Calculated properties

* tetragonal Cs2PbCl2At2 (I4/mmm, #139), P = 6 GPa: HSE12s softest optical mode frequency at q = 0 (negative if unstable) 22.89 cm⁻¹
* tetragonal CsRbK4Te2H2 (I4/mmm, #139), [110] axis strained uniaxially by -4.5%: r²SCAN+D3(BJ)-ATM energy relative to the unstrained structure 6.756 meV per atom, σ (uniaxial, tension positive) -1.511 GPa
* rhombohedral YInSSe (R3m, #160): r2SCAN orientationally averaged effective hole mass (harmonic average) 0.349 m_0
* orthorhombic Zn2TiSe2S2 (Fmm2, #42): rVV10 (remark: doubtful: it includes the strain energy of another functional's geometry) E_form -0.86 eV atom⁻¹
* tetragonal FeCo4Ge3 (P4/mmm, #123): HSE06 mean atomic volume 12.1 Å3/atom
* ScGa2 (P6/mmm): r2SCAN electronic density of states near the Fermi level (within about 0.2 eV) 0.368 states/eV per atom, average band velocity magnitude at EF 6.138 10⁵ m/s, Drude plasma energy ħω_p averaged over directions 4.845 eV, ħω_p,ab 4.329 eV, Drude plasma energy ħω_p along the c axis 5.739 eV, direction-averaged ρλ 14.64 10⁻¹⁶ Ω m²
* tetragonal Mg3SnS4 (P4/mmm, #123), under +1.8% shear between [100] and [001]: PBEsol+D3(BJ) electronic density of states near the Fermi level (within about 0.2 eV) 0.023 states/eV per atom
* rhombohedral SrNi2Al (R-3m, #166): r²SCAN+rVV10 electronic density of states near the Fermi level (within about 0.2 eV) 0.558 states/eV per atom, average band velocity magnitude at EF 4.251 10⁵ m/s
* orthorhombic ZrNb2CN2 (Imm2, #44): PBEsol+DMFT max. long-lived d moment (PM state) 0.082 μB, highest instantaneous on-site magnetic moment of the d electrons 1.628 μB, quasiparticle mass enhancement factor m*/mb 1.080
* hexagonal KIF2 (P63/mmc, #194), -1.5% isotropic strain within the (10-10) plane: r2SCAN softest optical mode frequency at q = 0 (negative if unstable) -36.14 cm⁻¹
* tetragonal SrPb2Bi (P4/mmm, #123), -1.6% isotropic strain within the (110) plane: r2SCAN softest optical mode frequency at q = 0 (negative if unstable) 11.50 cm⁻¹
* beta-CoGa, [001] axis strained uniaxially by +2%: HSE06 mean atomic volume 11.5 Å3/atom [measured: unstrained CoGa (Pm-3m): volume 11.92 Å³/atom (diffraction)]
* γ-cesium lead iodide, biaxially strained by +1% in the (001) plane, cell otherwise fixed: optPBE-vdW theoretical minimum vertical band gap 2.547 eV
* tetragonal K2LiNbO4 (I-4, #82): HSE06 theoretical minimum vertical band gap 6.127 eV
* wurtzite boron phosphide (P63mc, #186), -3% isotropic strain within the (0001) plane: PBEsol on HSE06 bands with spin–orbit coupling hole mobility perpendicular to the strained plane at 300 K 1577 cm²/Vs [measured: unstrained BP (F-43m): hole mobility 500 cm²/(V s) (300 K, drift mobility, purest material)]
* VSn (I4/mmm): PBEsol E_form -0.08 eV atom⁻¹